Calculated properties

Within PET-OMat-S (machine-learned potential), orthorhombic RuCo2NiSi8 [Cmmm, orthorhombic] (-1% biaxial strain parallel to (001)) is found to have a volume per atom of 13.5 Å^3/atom.
Within PBE, Al2AsP [P-4m2] (+1.5% uniaxial strain along [001]) is found to have a volume per atom of 22.5 Å^3/atom.
Within PBE+D3(BJ), SnZnO2 [P4mm] is found to have a volume per atom of 16.8 Å^3/atom.
Within PBE, Pt2Al3 [P-3m1] (-2.4% biaxial strain in the (0001) plane) is found to have a volume per atom of 15.8 Å^3/atom.
Within PBEsol, tetragonal La2S2Te [I4/mmm, tetragonal] is found to have a volume per atom of 29.0 Å^3/atom.
orthorhombic ordered ZnS0.5Se0.5 [Amm2, orthorhombic] was studied in rev-vdW-DF2, where its volume per atom equals 20.0 Å^3/atom.
Within PBE, tetragonal ordered Ga0.5Al0.5N [P4/mmm, tetragonal] (-1% uniaxial strain parallel to [001]) is found to have a volume per atom of 9.1 Å^3/atom.
Within r2SCAN+D3(BJ), cubic BiI [Fm-3m, cubic] is found to have a volume per atom of 37.1 Å^3/atom. In the lab, BiI (C2/m) shows a volume of 39.31 Å³/atom (diffraction).
Within LDA, Mo2SeTe3 [P-6m2] is found to have a volume per atom of 22.9 Å^3/atom.
Within PBE+D3, orthorhombic ordered In0.25Ga0.75Sb [Amm2, orthorhombic] (at 1 gigapascals) is found to have a volume per atom of 30.6 Å^3/atom.
tetragonal Ba2ZrPbO6 [P4/mmm, tetragonal] was studied in SevenNet-l3i5 (machine-learned potential), where its volume per atom equals 15.9 Å^3/atom.
InAl2As2Sb [P3m1] was studied in PET-OMAD-S (machine-learned potential), where its volume per atom equals 26.4 Å^3/atom.
zinc-blende AlAs [F-43m] (-0.75% uniaxial strain along [111]) was studied in PBE, where its volume per atom equals 23.5 Å^3/atom. In experiments on unstrained AlAs (F-43m), the volume is 22.67 Å³/atom (diffraction).
InGa3N4 [Cm] was studied in GFN1-xTB (tight binding), where its volume per atom equals 13.9 Å^3/atom.
Within rigid-ion Morse (force field), orthorhombic Ba2TiSnO6 [Amm2, orthorhombic] (+0.8% uniaxial strain parallel to [001]) (remark: doubtful) is found to have a volume per atom of 13.5 Å^3/atom.
MgZnF4 [I41/amd] was studied in PET-MAD-S 1.6 (machine-learned potential), where its volume per atom equals 10.2 Å^3/atom.
Within LDA, gamma-TiH [P4_2/mmc, tetragonal] is found to have a volume per atom of 9.4 Å^3/atom.
Within PBEsol, orthorhombic ordered In0.75Ga0.25As [Pmm2, orthorhombic] is found to have a volume per atom of 26.8 Å^3/atom.
Pb2Ge5Si5 [P3m1] (+1.6% biaxial strain in the (0001) plane) was studied in MACE-MPA-0 (machine-learned potential), where its volume per atom equals 25.4 Å^3/atom.
Within PBEsol, hexagonal TiWN2 [P-6m2, hexagonal] (at 4 gigapascals) is found to have a volume per atom of 9.5 Å^3/atom.
orthorhombic Pb3ZrTi2O9 [Pmm2, orthorhombic] (-1% biaxial strain parallel to (001)) was studied in PBE (remark: doubtful: it relaxed to a cell whose proportions differ from the given one's by over 8%), where its volume per atom equals 14.5 Å^3/atom.
Within rVV10, trigonal VMoSTe3 [P3m1, trigonal] is found to have a volume per atom of 24.4 Å^3/atom.
Within PBEsol, wurtzite InP is found to have a volume per atom of 25.3 Å^3/atom. Experimentally, InP (F-43m) has a volume of 25.27 Å³/atom (diffraction).
Within PBEsol, tetragonal GaAl2As3 [I-4m2, tetragonal] (-1% uniaxial strain parallel to [001]) is found to have a volume per atom of 22.8 Å^3/atom.
Within PBEsol, monoclinic GeSi2O6 [C2, monoclinic] (-2.4% biaxial strain parallel to (001)) is found to have a volume per atom of 12.6 Å^3/atom.
zinc-blende BeS [F-43m] (-1.5% uniaxial strain along [001]) was studied in PBEsol, where its volume per atom equals 14.1 Å^3/atom.
zinc-blende ZnS [F-43m] was studied in PBEsol, where its volume per atom equals 19.2 Å^3/atom. When ZnS (F-43m) is measured, the volume is 20.51 Å³/atom (diffraction).
Within PBEsol, fluorite CdF2 [Fm-3m, cubic] (at 12 gigapascals) is found to have a volume per atom of 12.0 Å^3/atom. As measured, CdF2 (Fm-3m) at ambient pressure has a volume of 13.03 Å³/atom (diffraction).
orthorhombic Cu3Al [Pmmn, orthorhombic] (+0.5% biaxial strain parallel to (010)) was studied in PET-OMat-S (machine-learned potential), where its volume per atom equals 12.4 Å^3/atom.
Within GFN1-xTB (tight binding), wurtzite GaP (+0.8% biaxial strain parallel to (10-10)) is found to have a volume per atom of 22.8 Å^3/atom. Experiment gives unstrained GaP (F-43m) a volume of 20.24 Å³/atom (diffraction).
hexagonal TaZr2C3 [P-6m2, hexagonal] was studied in PBE, where its volume per atom equals 14.6 Å^3/atom.
Within revPBE, tetragonal ZrAgZnC2 [I-4m2, tetragonal] (-1.6% biaxial strain parallel to (001)) is found to have a volume per atom of 19.1 Å^3/atom.